Crystal	Symmetry	System	Method	Remark	Result	experimental value
GaIn3Te4	#156	-	PET-OMat-S+D3(BJ) (machine-learned potential)	-	C44 10.29 GPa; ν (Hill average) 0.275	-
8H-SZn	#186	uniaxial strain ∥ [0001]: +4.5%	r²SCAN	-	min. optical phonon freq. at Γ (imag. as negative) 33.82 1/cm; mean electronic dielectric constant ε∞ 5.454; n∞ (orientational average) 2.336	unstrained SZn (phase not stated): electronic permittivity = 5.07 (300 K), refractive index = 2.4 (at 532 nm)
La5Sn3	#193	(10-10) plane strained biaxially by +3%	GGA-PBE	-	mean density of states in a window of roughly ±0.4 eV centred on EF 1.104 states/eV per atom	-
cubic PbZrO3	Pm-3m	started as Pmmm	GGA-PBE	-	average volume per atom 15 Å³/atom	PbZrO3 (Pbam): volume = 14.27 Å³/atom (100 K, diffraction)
Fe4Ni5Pt	#10	(100) plane strained biaxially by -4.5%	EAM (force field)	-	average volume per atom 11 Å³/atom	-
CrO6RbV	#74	-	RPBE	-	average volume per atom 14 Å³/atom	-
rutile O2Sn	-	(001) plane strained biaxially by +3%	HSE06@PBE	-	calculated minimum direct band gap 2.692 eV	unstrained O2Sn (rutile, P42/mnm): band gap = 3.6 eV (direct, low temperature)
La3N3O4Si2	#119	-	r²SCAN	-	calculated minimum direct band gap 2.175 eV	-
InN4Sc2Y	#66	-	PET-OMAD-S (machine-learned potential)	-	E_form -1.4 eV/atom	-
eta′-Cu6Sn5	-	(001) plane strained biaxially by +1.5%	DFT-LDA	-	average volume per atom 17 Å³/atom	unstrained Cu6Sn5 (C2/c): volume = 17.78 Å³/atom (diffraction)
Ge3Si	#115	+1.5% axial strain along [100] at fixed cross-section	Tersoff (force field)	without LO-TO splitting	highest phonon wavenumber at q = 0 (without LO–TO splitting) 427 1/cm	-
MoN3TaW	#174	-	GGA-PBE	-	mean density of states in a window of roughly ±0.2 eV centred on EF 0.581 states/eV per atom	-
SSeTi	-	nanosheet	GGA-PBE	-	IP 6.2 eV	-
CoMnNi6	#123	uniaxial strain ∥ [110]: -3%	PET-OMat-S (machine-learned potential)	-	average volume per atom 11 Å³/atom	-
AlGa4InP6	#146	-	GFN1-xTB (tight binding)	-	bulk modulus K 71 GPa	-
NaCl-type SeSr	-	-	r²SCAN	without LO-TO splitting	highest phonon wavenumber at q = 0 (without LO–TO splitting) 136 1/cm	zone-centre TO phonon = 141 cm⁻¹